First-principles data

FeB-type titanium monoboride, +0.8% (001) biaxial strain by PBEsol -> longest distance from Ti to its first shell of neighbours 2.520 Å, strain normal to the (001) plane -0.311 %
InBi (F-43m), -2.4% biaxial strain in the (110) plane by PBE -> energy relative to the unstrained cell 7.177 meV/atom, mean in-plane stress, positive in tension -1.252 GPa
NiPt2CoSi4 (Pm, monoclinic), +3% (001) biaxial strain by r2SCAN -> density of states within about 0.2 eV of the Fermi level 0.292 states/eV per atom
H2CdO2 (Cm), -2% uniaxial strain along [100] by PBEsol -> lattice constant a 6.445 Å, lattice constant b 10.10 Å, lattice constant c 3.429 Å, density 4.978 g/cm³, mean distance to the nearest neighbour 1.249 Å, longest distance from O to its first shell of neighbours 1.014 Å; vs lab value: H2CdO2 (Cm): b = 10.223 Å (X-ray diffraction, on the paper's own axes); unstrained H2CdO2 (γ, monoclinic Im, Cm): density 4.81 g/cm³ (powder, directly measured density, not X-ray)